DFT results

At the DFT-PBEsol level, the (100) surface plane of Co1 Ni4 Pd3 [I4/mmm] (t_film = 3.7 Å) shows a magnetic moment of 0.74 μ_B/atom. According to DFT-r2SCAN, a (100)-cut slab of Al3 Mn1 (~9 Å thick) (remark: doubtful) has an electron work function of 3.78 eV. According to DFT-HSE06, the (311) surface plane of Cu3Au-type NbIr3 (t_film = 7.0 Å) has a density of states within about 0.2 eV of the Fermi energy of 0.645 states/eV per atom. According to r2SCAN+rVV10, W(Ir) in B2 IrAl [Pm-3m] (1/16 substitution) (remark: doubtful: a missing or small moment may come from starting with too little spin, or none) has a substitution energy of 2.60 eV. Experimentally, Au2 Y1 (I4/mmm) has a formation enthalpy of -253.8 kJ/mol (high-temperature direct synthesis calorimetry). According to PET-MAD-S 1.6 (machine-learned potential), Au2 Y1 [I4/mmm] has a formation energy of -0.91 eV per atom. According to DFT-HSE06, the (100) surface plane of Br3 K1 Sr1 [Cmcm] (t_film = 8.8 Å) has an ionization energy of 6.96 eV. At the HSEsol+SOC level, the (010) surface of Cs2OsO2F4 [C2/m] (9.5 Å film) shows a computed energy gap of 2.61 eV. According to DFT-r2SCAN, the (11-20) surface plane of ordered In0.25Al0.75Sb [R3m] (t_film = 11.1 Å) has a computed energy gap of 0.84 eV.